First-principles data

With the RPA on the volume (on r²SCAN's orbitals), we obtain for Ag2InGaTe4 [#82] a V_0 (RPA) of 31.82 Å3/atom.
With the RPA on the volume (on r²SCAN's orbitals), we obtain for AgInTeSe [#9] a V_0 (RPA) of 30.46 Å3/atom.
Experimentally, AgGaSe2 (I-42d) has a volume of 24.42 Å³/atom (diffraction). With the RPA on the volume (on r²SCAN's orbitals), we obtain for chalcopyrite AGSe [#122] a V_0 (RPA) of 24.65 Å3/atom.
Experiment gives ZrZn (Pm-3m) a volume of 18.56 Å³/atom (diffraction). Calculations on ZrZn [Pm-3m] with the RPA on the volume (on r²SCAN's orbitals) yield a V_0 (RPA) of 18.27 Å3/atom.
In experiments on ThC2 (C2/c), the volume is 14.69 Å³/atom (diffraction). Calculations on monoclinic thorium dicarbide with the RPA on the volume (on r²SCAN's orbitals) yield a V_0 (RPA) of 15.44 Å3/atom.
Calculations on Mg6SiO8 [Fm-3m] with the RPA on the volume (on r²SCAN's orbitals) yield a V_0 (RPA) of 9.54 Å3/atom.
Calculations on Ta3BeB3 [#63] with the RPA on the volume (on r²SCAN's orbitals) yield a V_0 (RPA) of 10.74 Å3/atom.
Calculations on Ti3SiO [Cmcm] with the RPA on the volume (on r²SCAN's orbitals) yield a V_0 (RPA) of 13.09 Å3/atom.